First-principles data

Tl$_2$ZrF$_6$ (thallium zirconium fluoride) (space group No. 164) was studied in HSE, where its calculated bandgap energy equals 6.04 eV.
Ca$_2$CuZn$_2$Sb$_3$ (calcium copper zinc antimonide) (space group No. 194) (spin-paired calculation) was studied in HSE, where its average volume per atom equals 24.9 Å³ per atom.
Within GGA-PBE, Lu2Ge2O7 (space group C2/m) is found to have an average volume per atom of 14.0 Å³ per atom. Measurements on Lu2Ge2O7 (P41212) find a volume of 12.43 Å³/atom (diffraction).
Within PBEsol+DMFT at 600 K, paramagnetic, Li2MnCl4 (space group Cmmm) (double counting: following, kelvin: 600) is found to have an E$_g$ (DMFT, paramagnetic) of 5.0 eV and a max. long-lived local moment m$_z$ (DMFT, PM phase) of 4.9 μ_B.
Cs2MnI4 (space group Pnma) was studied in r2SCAN+U+rVV10, where its average volume per atom equals 46.6 Å³ per atom.
Within GGA-PBE, ScGeTe (space group P4/nmm) is found to have a crystallographic density D$_x$ of 6.07 g/cc, a cohesion energy of 4.22 eV atom⁻¹ and a D(E$_F$) of 0.52 per eV per atom.
La$_2$MnPtO$_6$ (lanthanum manganese platinum oxide) (space group No. 14) was studied in r2SCAN+U, where its largest atomic magnetic moment equals 4.06 μ_B, its J$_s$ equals 0.00 T and its energy of the lowest non-ferromagnetic order relative to the ferromagnetic state equals -27.3 meV per magnetic atom.
Tl$_2$SnF$_6$ (thallium tin fluoride) (space group No. 164) was studied in HSE, where its calculated minimum direct energy gap equals 5.44 eV.
Li2 Mn2 O12 S3 (space group No. 42) was studied in r2SCAN+U, where its crystallographic density D$_x$ equals 3.14 g/cc and its decomposition energy (negative if stable) equals 15 meV per atom.
Within r²SCAN, Fe2RhP (space group I-4) is found to have a ΔE$_f$ of -0.36 eV atom⁻¹.
CoTeSe (space group P2/m) was studied in r²SCAN, where its magnetic moment per atom equals 0.33 μB/atom.
Within r²SCAN, CoF$_2$ (cobalt fluoride) (space group No. 164) is found to have an average volume per atom of 11.5 Å³ per atom. Measurements on CoF2 (P42/mnm) find a volume of 11.69 Å³/atom (diffraction).
ZrTcAl intermetallic (space group No. 63) was studied in r²SCAN, where its magnetic moment per atom equals 0.00 μB/atom.
HfIrAs (hafnium iridium arsenide) (space group No. 186) was studied in r²SCAN, where its ΔE$_f$ equals -0.80 eV atom⁻¹.
NaNi2Te3 (space group R-3m) was studied in r²SCAN, where its crystallographic density D$_x$ equals 4.73 g/cc, its decomposition energy (negative if stable) equals 129 meV per atom and its cohesion energy equals 3.18 eV atom⁻¹.
Within DD-r2SCANH with spin-orbit coupling, alpha-Sr$_3$(PO$_4$)$_2$ (space group No. 166) is found to have a calculated bandgap energy of 9.47 eV.
Within r²SCAN, Rh$_2$BeAl$_2$ intermetallic (space group No. 129) is found to have a ΔE$_f$ of -0.77 eV atom⁻¹.
LaAc$_3$Te$_6$ (lanthanum actinium telluride) (space group No. 167) was studied in HSE, where its calculated bandgap energy equals 1.67 eV.
Within vdW-DF3-opt2, Bi3 Cl4 O4 Sm1 (space group No. 25) is found to have a crystallographic density D$_x$ of 7.38 g/cc and a decomposition energy (negative if stable) of -7 meV per atom.
IrVO$_4$ (iridium vanadium oxide) (space group No. 9) was studied in r2SCAN+rVV10, where its average volume per atom equals 10.3 Å³ per atom.
Within r2SCAN+rVV10, 1T-SnS$_2$ is found to have an average volume per atom of 23.1 Å³ per atom.
CsAgCl$_2$ (cesium silver chloride) (space group No. 140) was studied in r²SCAN, where its magnetic moment per atom equals 0.00 μB/atom.
Within r²SCAN, Mn$_3$Se$_4$ (manganese selenide) (space group No. 227) is found to have a calculated bandgap energy of 0.00 eV.
PtSnI6 (space group R3) was studied in GGA-PBE, where its crystallographic density D$_x$ equals 5.16 g/cc, its decomposition energy (negative if stable) equals 19 meV per atom and its cohesion energy equals 2.35 eV atom⁻¹.